Simulation summary

According to r²SCAN, AcTiGe3 (P63/mmc) has a calculated band gap of 0.00 eV.
At the HSE06 level, RbTbS2 (R-3m) (remark: 4f levels left out) shows a calculated band gap of 3.18 eV.
At the DD-r2SCANH with spin-orbit coupling level, Zn2HgMgSe4 (No. 121) shows a calculated band gap of 2.22 eV.
At the an optimally tuned hybrid with spin-orbit coupling level, strontium orthoborate (No. 167) shows a calculated band gap of 7.85 eV.
According to HSE06, Al31BiBa16O64 (No. 1) has a calculated band gap of 4.70 eV.
According to GW (G0W0 from r2SCAN), C6H18B10O2 (No. 2) has a calculated band gap of 8.38 eV.
According to r2SCAN+rVV10, CdCu2GeTe4 (No. 82) has a calculated band gap of 0.00 eV.
As measured, BaGa4Se7 (Pc) has a band gap of 2.73 eV. At the HSE06 level, BGSe (No. 7) shows a calculated band gap of 2.57 eV.
When PbTl4Te3 (I4/mcm) is measured, the band gap is 0.19 eV (tetragonal, single crystal, ellipsometry / UV-vis diffuse reflectance). At the HSE06 level, PbTl4Te3 (No. 140) shows a calculated band gap of 0.37 eV.
At the HSE06 level, Pb7ZnTi8O24 (Pm-3m) shows a calculated band gap of 2.38 eV.
According to HSE06, Ga15In16IrSb32 (No. 44) has a calculated band gap of 0.00 eV.
At the HSE06 level, MnSr2SbO6 (No. 87) shows a calculated band gap of 2.20 eV.
According to HSE06, ZnBa2Ge2O7 (No. 113) has a calculated band gap of 5.06 eV.
Experimentally, KCdCO3F (P-6m2) has an optical gap of 5.46 eV (powder, UV-vis diffuse reflectance). At the HSE06 level, KCdCO3F (No. 188) shows a calculated band gap of 4.94 eV.
At the r²SCAN level, Tl2CuNbS4 (Fddd) shows a calculated band gap of 1.84 eV.
According to HSE06+D3, Mo3N2 (No. 166) has a calculated band gap of 0.00 eV.